Simulation summary

* TaNb2W2Mo4 (No. 12): r2SCAN reflectivity (450 nm) 58 %, reflectivity (550 nm) 57 %, reflectivity (633 nm) 60 %, reflectivity (650 nm) 61 %
* Rh6Pt (No. 12): r2SCAN Rh 4d orbital occupancy per atom 8.1, DOS-weighted average of E − E_F over occupied Rh 4d states -3.09 eV, Pt 5d orbital occupancy per atom 8.8, DOS-weighted average of E − E_F over occupied Pt 5d states -4.02 eV
* NaNi2RuO6 (No. 146): r2SCAN+U minimum Ni–O interatomic distance 1.86 angstrom, minimum Ru–O interatomic distance 1.93 angstrom, minimum Na–O interatomic distance 2.18 angstrom
* Y6ZnSe2S3 (No. 12): r2SCAN colour parameter L* 72, CIELAB a* (+ red, − green) -2, b* 13, CIELAB chroma C* 13
* TlAgGeBr4 (P21/m): r2SCAN+rVV10 magnitude of the Ge quadrupole coupling constant 36.2 MHz, highest pure quadrupole resonance frequency of germanium 5.97 MHz
* CeMgTl (No. 189): r2SCAN atomic volume 27.9 Å^3/atom; vs measured: volume = 27.32 Å³/atom (diffraction)
* Bi2NiO6 (No. 136): r2SCAN+U elastic stiffness C11 182 GPa, elastic stiffness C12 131 GPa, elastic stiffness C13 119 GPa, elastic stiffness C33 320 GPa, elastic stiffness C44 66.1 GPa, elastic stiffness C66 152 GPa
* Fr2GeSe3 (No. 12): r2SCAN+rVV10 atomic volume 38.6 Å^3/atom
* BaEuH2I2 (No. 99): r2SCAN+rVV10 shifted to the HSE06 gap lowest photon energy with direct absorption coefficient α_dir ≥ 1 μm⁻¹ 3.11 eV, calculated absorption onset energy minus bandgap 0.25 eV, lowest photon energy with direct absorption coefficient α_dir ≥ 10 μm⁻¹ 3.99 eV, direct contribution to the absorption coefficient at 589 nm 0.00 per μm, limiting efficiency of a 0.5-micrometre-thick solar cell based on the direct absorption spectrum 3.8 %
* tristrontium dinitride (Sr3N2) (No. 206): r2SCAN electric field gradient V_zz at Sr -7.90 ×10²¹ V/m², Sr quadrupolar asymmetry parameter η_Q 0.97, magnitude of the Sr quadrupole coupling constant 58.2 MHz, highest pure quadrupole resonance frequency of strontium 8.92 MHz
* Ta2MoO6 (P42/mnm): r2SCAN+U elastic stiffness C11 307 GPa, elastic stiffness C12 231 GPa, elastic stiffness C13 150 GPa, elastic stiffness C33 358 GPa, elastic stiffness C44 76.3 GPa, elastic stiffness C66 246 GPa
* YbGa2Al2 (No. 139): r2SCAN Ga 4p orbital occupancy per atom 2.4, DOS-weighted average of E − E_F over occupied Ga 4p states -3.63 eV, Al 3p orbital occupancy per atom 2.0, DOS-weighted average of E − E_F over occupied Al 3p states -4.36 eV
* PdPt2Se4 (No. 227): r2SCAN Pd 4d orbital occupancy per atom 9.2, DOS-weighted average of E − E_F over occupied Pd 4d states -2.59 eV, Pt 5d orbital occupancy per atom 8.5, DOS-weighted average of E − E_F over occupied Pt 5d states -4.40 eV, Se 4p orbital occupancy per atom 4.3, DOS-weighted average of E − E_F over occupied Se 4p states -4.45 eV
* Ag2Mg(CO3)2 (No. 12): r2SCAN+SOC valence-band spin splitting Δ_v 0.00 meV, valence-band spin-splitting coefficient α 0.00 eV Å, spin-splitting energy ΔE (CB) 0.00 meV, spin-splitting parameter α of the conduction band 0.00 eV Å
* Na3Mn2CrSe6 (C2/m): r2SCAN electric field gradient V_zz at Mn 0.57 ×10²¹ V/m², Mn quadrupolar asymmetry parameter η_Q 0.08, magnitude of the Mn quadrupole coupling constant 4.54 MHz, highest pure quadrupole resonance frequency of manganese 1.36 MHz, electric field gradient V_zz at Cr 0.54 ×10²¹ V/m², Cr quadrupolar asymmetry parameter η_Q 0.06
* CaCuGa (No. 44): r2SCAN elastic stiffness C44 32.4 GPa, elastic stiffness C55 38.5 GPa, elastic stiffness C66 24.7 GPa
* SrAlGe (P-6m2): r2SCAN absorptive part of the interband relative permittivity at 3 eV 9.8, absorptive part of the interband relative permittivity at 5 eV 6.2
* La5PdAu2 (No. 55): r2SCAN calculated band-gap energy 0.00 eV
* ScTa4Ru5 (No. 123): r2SCAN small-sphere absorption in water over the 400–700 nm range 8.1 μm²/μm³, small-sphere absorption in water over the 700–1350 nm range 6.1 μm²/μm³
* Hf2Zn2C (R-3m): r2SCAN elastic stiffness C11 241 GPa, elastic stiffness C12 70.8 GPa, elastic stiffness C13 62.1 GPa, elastic stiffness C33 150 GPa, elastic stiffness C44 49.2 GPa, elastic stiffness C14 22.8 GPa
* Ir3Zn (Imm2): r2SCAN atomic volume 14.0 Å^3/atom
* RbSrPuCl6 (No. 163): r2SCAN+U atomic volume 36.3 Å^3/atom
* NaTl2F3 (No. 71): r2SCAN+rVV10 atomic volume 17.6 Å^3/atom
* Ti2Mn4Ga3 (C2/m): r2SCAN elastic stiffness C44 101 GPa, elastic stiffness C55 64.6 GPa, elastic stiffness C66 84.9 GPa, elastic stiffness C15 -1.2 GPa, elastic stiffness C25 18.6 GPa, elastic stiffness C35 -7.1 GPa
* Ta5AuS (F-43m): r2SCAN D(E_F) with spin-orbit interaction 0.48 per eV per atom
* Ba2HfOS3 (No. 71): HSE06 calculated band-gap energy 2.64 eV
* Ca3Y3ScSe8 (No. 166): r2SCAN+rVV10 mean Bader basin volume V_Bader of Ca 13.6 Å³, mean Bader basin volume V_Bader of Y 15.6 Å³, mean Bader basin volume V_Bader of Sc 11.3 Å³, mean Bader basin volume V_Bader of Se 35.4 Å³
* SrCa2Si6 (No. 12): r2SCAN Bader partial charge averaged over Sr sites 1.32 e, Bader partial charge averaged over Ca sites 1.37 e, Bader partial charge averaged over Si sites -0.68 e
* RbNpS2 (No. 194): r2SCAN+rVV10 shifted to the HSE06 gap n_⊥c (λ = 589 nm) 2.25, refractive index n in the crystallographic c direction at λ = 589 nm 2.21
* BaCu2Ge (No. 194): r2SCAN atomic volume 22.1 Å^3/atom
* YAg3Zn2 (No. 194): r2SCAN absorptive part of the interband relative permittivity at 3 eV 4.9, absorptive part of the interband relative permittivity at 5 eV 5.7
* Cs2KScSb2 (No. 72): r2SCAN+rVV10 magnitude of the K quadrupole coupling constant 4.52 MHz, highest pure quadrupole resonance frequency of potassium 2.30 MHz, electric field gradient V_zz at Sc -1.93 ×10²¹ V/m², Sc quadrupolar asymmetry parameter η_Q 0.03, magnitude of the Sc quadrupole coupling constant 10.3 MHz, highest pure quadrupole resonance frequency of scandium 2.20 MHz